First-principles data

SrNa2Se2 (P-3m1, #164), (11-20)-plane biaxial strain: +1% by mTASK (remark: doubtful) -> CBM effective mass 0.68 m_0
C6H6Br2N2O (P-1, #2) by HSE06+D3 -> density ρ 2.227 g/cm^3, avg. NN distance rNN 1.266 angstrom, unit-cell parameter a 7.533 angstrom, b 7.701 angstrom, lattice constant c 7.770 angstrom, mean first-shell distance at the Br site 2.318 angstrom
Ir2PtGa3 (P4/mmm) by HSE06 -> D(E) averaged from about 0.2 eV below to about 0.2 eV above EF 0.339 states/eV per atom
ordered MnClBr0.5I0.5 (Cm, #8), 120° spiral spin structure by HSE06 -> maximum spin magnetic moment on a single atom 4.572 μ_B, E − E(FM start) -0.761 meV per Mn atom
barium tungstate (Cmcm, #63) by OFR2 -> heat of formation -2.64 eV atom⁻¹; vs expt.: BaWO4 (I41/a): formation enthalpy = -407.7 kcal/mol (298 K)
ordered Mg1.5Zn0.5PbS2Se (P1, #1), fixed Mg3ZnCd2S4Se2 cell by AM05 -> computed bandgap energy 1.98 eV
Pd3V (Pm-3m, #221), parallel magnetic moments by PBEsol -> volume 14.1 Å^3/atom; vs expt.: Pd3V (I4/mmm): volume = 14.34 Å³/atom (diffraction)
SnCrS2 (R-3m, #166), moments aligned ↑↑↓ by PBEsol+SOC -> D(E) averaged from about 0.4 eV below to about 0.4 eV above EF 0.549 states/eV per atom, maximum spin magnetic moment on a single atom 2.701 μ_B, max. abs. orbital moment on a single atom 0.026 μ_B, ΔE relative to the FM-initialised state -0.883 meV per Cr atom